Calculated properties

hybrid DFT (HSE06) gives neutral V$_{S}$ (site 3 of 5) in Cd$_{3}$Be$_{3}$S$_{5}$Se (P3m1) (36-atom supercell) (remark: doubtful) a computed largest energy gap near the Fermi level of 1.099 eV. DFT (LDA) gives α-LiH$_{2}$N a computed largest energy gap near the Fermi level of 3.162 eV and a computed energy of the lowest unoccupied state relative to the highest occupied state of 3.162 eV. GLLB-SC gives Sn$_{Ge}$ in ordered Ge$_{0.5}$Si$_{0.5}$O$_{2}$ (Cmmm) (1/4 substitution) a computed largest energy gap near the Fermi level of 4.641 eV and a computed energy of the lowest unoccupied state relative to the highest occupied state of 4.641 eV. HSEsol predicts that Se substituting for Te (site 3 of 5) in Bi2Sb4Te9 (P-1) (1 in 18) has a computed largest energy gap near the Fermi level of 0.294 eV and a computed energy of the lowest unoccupied state relative to the highest occupied state of 0.294 eV. DFT (LDA) predicts that Rb at the K position in KCl (Pm-3m, #221) (substituted fraction x = 1/16) has a computed largest energy gap near the Fermi level of 5.147 eV and a computed energy of the lowest unoccupied state relative to the highest occupied state of 5.147 eV. Experimentally, undoped KCl (phase not stated) has a band gap of 8.5 eV (approximate, exciton absorption not clearly separated, optical absorption). HSE06@PBE predicts that neutral V$_{C}$ in Ge$_{2}$CO$_{2}$ (I-4m2) (25-atom supercell) has a computed largest energy gap near the Fermi level of 2.546 eV and a computed energy of the lowest unoccupied state relative to the highest occupied state of 2.546 eV. DFT (PBEsol) gives neutral V$_{Zn}$ in B3 zinc monoxide (32-atom supercell) (remark: doubtful: the moment doesn't fit the electron count, so bands are partly filled on this k-mesh) a computed largest energy gap near the Fermi level of 0.894 eV and a computed energy of the lowest unoccupied state relative to the highest occupied state of 0.000 eV. Experimentally, undoped ZnO (zinc blende, F-43m) has a band gap of 3.27 eV. DFT (PBEsol) predicts that neutral O$_{i}$ in ordered Mg$_{0.25}$Zn$_{0.75}$O (P3m1) (32-atom supercell) has a computed largest energy gap near the Fermi level of 1.271 eV and a computed energy of the lowest unoccupied state relative to the highest occupied state of 1.271 eV. In experiments on Mg0.25Zn0.75O (alloy, P63mc), the band gap is 3.83 eV (film, optical absorption). DFT (r2SCAN) predicts that GeSiN$_{2}$O (Cm) has a computed largest energy gap near the Fermi level of 3.961 eV and a computed energy of the lowest unoccupied state relative to the highest occupied state of 3.961 eV. DFT (LDA) predicts that Sb substituting for Sn in 2H-SnS2 (P-3m1) (under -2.4% of biaxial strain in the (0001) plane, 1 in 9) has a computed largest energy gap near the Fermi level of 0.382 eV and a computed energy of the lowest unoccupied state relative to the highest occupied state of 0.000 eV. Experimentally, undoped SnS2 (berndtite, P-3m1) has a band gap of 2.1 eV. RPBE gives neutral H$_{i}$ in M'-type yttrium orthotantalate (24-atom supercell) a computed largest energy gap near the Fermi level of 3.896 eV and a computed energy of the lowest unoccupied state relative to the highest occupied state of 0.000 eV. Experiment gives YTaO4 (P2/c) an optical gap of 5.1 eV (at an unstated temperature, from absorption and luminescence, on a powder). PBEsol+SOC gives ordered PbZr$_{0.5}$Ti$_{0.5}$O$_{3}$ (P4mm) a computed largest energy gap near the Fermi level of 2.199 eV and a computed energy of the lowest unoccupied state relative to the highest occupied state of 2.199 eV. GFN1-xTB (tight binding) predicts that Sb$_{Si}$ (site 1 of 3) in ordered Ge$_{0.1}$Si$_{0.9}$ (I-4) (1/27 substitution) has a computed largest energy gap near the Fermi level of 0.485 eV and a computed energy of the lowest unoccupied state relative to the highest occupied state of 0.000 eV. DFT (LDA) predicts that In$_{Si}$ in Ge$_{2}$SiN$_{4}$ (I-42d) (1/4 substitution) has a computed largest energy gap near the Fermi level of 2.114 eV and a computed energy of the lowest unoccupied state relative to the highest occupied state of 0.000 eV. hybrid DFT (HSE06) gives neutral In$_{Sc}$ (site 2 of 3) in Sc$_{5}$InN$_{6}$ (P2/m) (24-atom supercell) a computed largest energy gap near the Fermi level of 1.803 eV and a computed energy of the lowest unoccupied state relative to the highest occupied state of 1.803 eV. DFT (PBEsol) gives yavapaiite-type BaGeP2O8 (C2/m) a computed largest energy gap near the Fermi level of 4.435 eV and a computed energy of the lowest unoccupied state relative to the highest occupied state of 4.435 eV.